Computed values

rhombohedral TlLuTe2 [R-3m]
functional: r2SCAN+rVV10
net magnetic moment: 0.00 μB per atom

NiAs-type RhBi
functional: r²SCAN
density: 12.32 g/cm³
energy above competing phases: -27 meV/atom
cohesive energy: 4.05 eV/atom
states at Fermi level: 0.59 per eV per atom
measured: density 12.65 g/cm³ (pycnometric)

monoclinic AgGa2S3I [Cm]
functional: r2SCAN+rVV10
formation energy: -0.64 eV per atom

LiBiSe2 [R-3m]
functional: r²SCAN
net magnetic moment: 0.00 μB per atom

orthorhombic Mg2VN3 [Cmc21]
functional: DD-r2SCANH
calculated band gap: 3.45 eV

chalcopyrite CuGaS2
functional: HSE06
calculated least direct gap: 2.15 eV
measured: band gap 2.5 eV (77 K, direct, A transition, E parallel c, wavelength derivative reflectivity)

Ca2BiBr [R-3m]
functional: r2SCAN+rVV10
formation energy: -1.48 eV per atom

chalcopyrite CuGaSe2
functional: r²SCAN
volume: 21.8 Å³ per atom
measured: volume 21.76 Å³/atom (293 K, diffraction)

cubic Rb2TiBr6 [Fm-3m]
functional: r²SCAN
electronic permittivity by r2SCAN: 3.94

vacancy-ordered double perovskite Cs2TiBr6
functional: r2SCAN+rVV10
density: 4.40 g/cm³
energy above competing phases: -82 meV/atom
cohesive energy: 3.47 eV/atom

LaRh5Si2 [I4/mmm]
functional: r²SCAN
density: 9.75 g/cm³
energy above competing phases: 126 meV/atom
cohesive energy: 5.79 eV/atom
states at Fermi level: 0.67 per eV per atom

orthorhombic Ti2Rh5Al [Pbam]
functional: r²SCAN
net magnetic moment: 0.00 μB per atom